Computed values

trigonal Hg₃STe₂ (P3m1) was studied in PET-OMAD-S (machine-learned potential) (remark: without LO-TO splitting), where its ω_max(Γ) equals 249 cm-1. Within MACE-MPA-0 (machine-learned potential), orthorhombic Ag₅Al₆ (Immm) (remark: doubtful: it relaxed to a cell whose proportions differ from the given one's by over 8%; without LO-TO splitting) is found to have an ω_max(Γ) of 259 cm-1. Within DFT-r2SCAN, InAgSe2 (P-421m) (remark: without LO-TO splitting) is found to have an ω_max(Γ) of 184 cm-1. As measured, InAgSe2 (I-42d) has a highest zone-centre phonon of 219 cm⁻¹ (single crystal, polarised far-infrared reflectivity at room temperature). CuAgSi4As6 (Cm) was studied in SevenNet-0 (machine-learned potential) (remark: without LO-TO splitting), where its ω_max(Γ) equals 340 cm-1. Ti2Co3Zn (R-3m) was studied in DFT-PBEsol (remark: without LO-TO splitting), where its ω_max(Γ) equals 418 cm-1. rock salt AsIn (Fm3̄m) was studied in DFT-r2SCAN (remark: without LO-TO splitting), where its ω_max(Γ) equals 112 cm-1. Experiment gives AsIn (F-43m) a highest zone-centre phonon of 216.3 cm⁻¹ (Raman line scan). Ti2CrIr2NiIn2 (P-4m2) was studied in DFT-r2SCAN (remark: doubtful; without LO-TO splitting), where its ω_max(Γ) equals 261 cm-1. Within MACE-MPA-0 (machine-learned potential), orthorhombic Hf₃Ir₆TiY₂ (Immm) (remark: without LO-TO splitting) is found to have an ω_max(Γ) of 242 cm-1. monoclinic C₃H₆N₂S (P2₁/c) (at a pressure of 1 GPa) was studied in PET-OMAD-S+D3(BJ) (machine-learned potential) (remark: doubtful: the cells may differ in a second way, such as a distortion that only some of them made, so their differences needn't come from the stated change; without LO-TO splitting), where its ω_max(Γ) equals 3351 cm-1. KMnOSe (P4/nmm) was studied in PET-OMat-S (machine-learned potential) (remark: not the ground state; without LO-TO splitting), where its ω_max(Γ) equals 373 cm-1. V3NP (I4/mcm) was studied in MACE-MPA-0 (machine-learned potential) (remark: without LO-TO splitting), where its ω_max(Γ) equals 593 cm-1. CsCl-type RuTi was studied in DFT (LDA) (remark: without LO-TO splitting), where its ω_max(Γ) equals 233 cm-1.